First-principles data

We ran PET-MAD-S 1.6 (machine-learned potential) on orthorhombic SnGe [Pmma, #51] (pressure: 6 GPa) and found that its atomic volume is 26.4 Å3/atom. When monoclinic K2Fe2O3F2 [C2/m, #12] is calculated with PBE+U, the E_form is -2.18 eV/atom. When trigonal AlGaP2 [P3m1, #156] (-2% isotropic strain within the (0001) plane) is calculated with DFT (PBE), the unit-cell edge length a is 3.804 Å, the c lattice constant is 6.443 Å, the ρ is 3.263 g/cm³, the mean nearest-neighbour (NN) spacing is 2.350 Å, the minimum first-shell distance around Al is 2.348 Å and the longest center-to-vertex distance in the Al coordination polyhedron is 2.386 Å. When rhombohedral RhPt [R-3m, #166] (+0.8% isotropic strain within the (0001) plane) is calculated with DFT (PBE), the DOS near E_F (about ±0.2 eV) is 1.774 states/eV per atom, the ⟨v_F⟩ is 4.070 10⁵ m/s, the ΔE vs. the undeformed cell is 2.422 meV per atom and the avg. in-plane stress (+ = tension) is 3.482 GPa. We ran DFT (PBEsol) on tetragonal PtCd2Zn [P4/mmm, #123] (+1% axial strain in the [001] direction) and found that its DOS near E_F (about ±0.2 eV) is 0.343 states/eV per atom and its ⟨v_F⟩ is 9.675 10⁵ m/s. When NbMo [Cmmm] is calculated with DFT (r2SCAN), the DOS near E_F (about ±0.2 eV) is 0.607 states/eV per atom, the ⟨v_F⟩ is 7.802 10⁵ m/s and the relative total energy (P2/m phase taken as zero) is -13.82 meV per atom. We ran DFT (LDA) on tetragonal RbN2 [I4/mmm, #139] (-0.75% isotropic strain within the (100) plane) (remark: without LO-TO splitting) and found that its highest phonon wavenumber at q = 0 (without LO–TO splitting) is 1957 cm-1. When rhombohedral Au6GaAlH12 [R-3m, #166] is calculated with rev-vdW-DF2, the unit-cell edge length a is 6.890 Å, the c lattice constant is 20.57 Å, the ρ is 7.603 g/cm³, the mean nearest-neighbour (NN) spacing is 1.855 Å, the minimum first-shell distance around Ga is 2.360 Å and the longest center-to-vertex distance in the Ga coordination polyhedron is 2.730 Å. We ran DFT (r2SCAN) on rhombohedral Ca3BN2Br3 [R32, #155] (+3% isotropic strain within the (0001) plane) and found that its conduction-band effective mass is 0.40 m_0. When monoclinic In4Ga2PAs5 [C2, #5] is calculated with SevenNet-0 (machine-learned potential), the E_form is -0.26 eV/atom. We ran DFT (PBE) on CoWP [Pnma] (-1.2% biaxial strain in the (001) plane) and found that its longest center-to-vertex distance in the Co coordination polyhedron is 2.330 Å and its ε_zz (z normal to the (001) plane) is 1.029 %. When monoclinic TiTa2W3 [P2/m, #10] (+1.2% isotropic strain within the (100) plane) is calculated with optB88-vdW, the DOS near E_F (about ±0.2 eV) is 1.032 states/eV per atom, the ΔE vs. the undeformed cell is 5.077 meV per atom and the avg. in-plane stress (+ = tension) is 3.802 GPa. We ran DFT (r2SCAN) on Ti2W2AlC3 [P3m1] (+1.5% biaxial strain in the (0001) plane) and found that its unit-cell edge length a is 3.093 Å, its c lattice constant is 23.48 Å, its ρ is 8.986 g/cm³, its mean nearest-neighbour (NN) spacing is 2.224 Å, its minimum first-shell distance around Al is 2.777 Å and its longest center-to-vertex distance in the Al coordination polyhedron is 3.093 Å. When Cs2GeCl3I3 [R3m] is calculated with SevenNet-l3i5+D3(BJ) (machine-learned potential), the incompressibility is 13 GPa. As measured, TlCl (Pm-3m) has a band gap of 3.2 eV (cubic). We ran HSE06@PBE on cubic TlCl [Pm-3m, #221] and found that its calculated electronic band gap is 2.57 eV. When orthorhombic AuPb2Sn2 [Ccc2, #37] (+1% isotropic strain within the (001) plane) is calculated with DFT (PBEsol), the DOS near E_F (about ±0.2 eV) is 0.522 states/eV per atom, the ΔE vs. the undeformed cell is 0.807 meV per atom and the avg. in-plane stress (+ = tension) is 0.452 GPa. We ran DFT (LDA) on trigonal Sc2AlN3 [P-3m1, #164] and found that its single-crystal elastic constant C33 is 506.5 GPa, its single-crystal elastic constant C44 is 154.0 GPa, its Voigt-Reuss-Hill Poisson ratio ν_VRH is 0.216, its speed of sound (longitudinal, polycrystalline) is 10.13 km/s, its S-wave velocity of the polycrystalline material is 6.098 km/s and its Debye temperature derived from elastic moduli is 933.4 K. When Ni2GeSi [Pmc21] is calculated with DFT (r2SCAN), the atomic volume is 12.6 Å3/atom. When trigonal SnSi4C5 [P3m1, #156] is calculated with PET-OMAD-S (machine-learned potential), the polycrystalline shear modulus in the Voigt-Reuss-Hill approximation is 140.8 GPa, the VRH-averaged elastic modulus E is 339.5 GPa, the single-crystal elastic constant C11 is 398.2 GPa, the single-crystal elastic constant C12 is 102.0 GPa, the single-crystal elastic constant C13 is 65.80 GPa and the single-crystal elastic constant C33 is 466.5 GPa. When trigonal HfZrS4 [P-3m1, #164] (-1.6% isotropic strain within the (0001) plane) is calculated with HSEsol, the calculated electronic band gap is 1.31 eV. As measured, Ni (Fm-3m) has a Debye temperature of 450 K (fcc). When Ni [Fm-3m] is calculated with DFT (r2SCAN), the Debye temperature derived from elastic moduli is 510.1 K. When GeSi2S6 [C222] is calculated with DFT (PBE), the ρ is 2.111 g/cm³, the mean nearest-neighbour (NN) spacing is 2.170 Å, the unit-cell edge length a is 6.520 Å, the length of lattice vector b is 11.09 Å, the c lattice constant is 6.991 Å and the mean S-site bond distance (CN = 2) is 2.198 Å. When hexagonal TaReS4 [P-6m2, #187] is calculated with PBE+D3(BJ), the atomic volume is 17.9 Å3/atom. When tetragonal GeBi2Se2Te2 [I-4m2, #119] is calculated with PET-MAD-S 1.6 (machine-learned potential) (remark: without LO-TO splitting), the highest phonon wavenumber at q = 0 (without LO–TO splitting) is 135 cm-1. When orthorhombic WMo [Amm2, #38] (-1.5% axial strain in the [010] direction) is calculated with DFT (LDA), the DOS near E_F (about ±0.2 eV) is 0.552 states/eV per atom. When rhombohedral Bi2FeAlO6 [R3, #146] is calculated with BLYP, the maximum atom-resolved spin moment is 3.719 μ_B. When orthorhombic Pt4Pd2Si3 [Amm2, #38] ([010], [100] shear strain component = +1.12%) is calculated with DFT (r2SCAN), the DOS near E_F (about ±0.2 eV) is 0.219 states/eV per atom. When trigonal TaWN [P3m1, #156] is calculated with PET-OMAD-S (machine-learned potential), the incompressibility is 304 GPa. We ran DFT (PBE) on YHF2 [P4/mmm] (remark: without LO-TO splitting) and found that its highest phonon wavenumber at q = 0 (without LO–TO splitting) is 1346 cm-1. Measurements on Ba2BiNbO6 (double perovskite, R-3) find a band gap of 2.8 eV (film, 300 K, UV-vis-NIR absorption). When Ba2BiNbO6 [Amm2] (at 2.5 GPa) is calculated with RPBE, the calculated electronic band gap is 0.00 eV. When tetragonal HfZrCrN3 [I4mm, #107] (lattice parameters set to HfZrTiN3 values) is calculated with DFT (PBEsol), the mean nearest-neighbour (NN) spacing is 2.131 Å and the mean Cr-site bond distance (CN = 6) is 2.208 Å. When tetragonal Co3Pd2 [I4/mmm, #139] (FM state) is calculated with DFT (PBEsol), the atomic volume is 12.2 Å3/atom.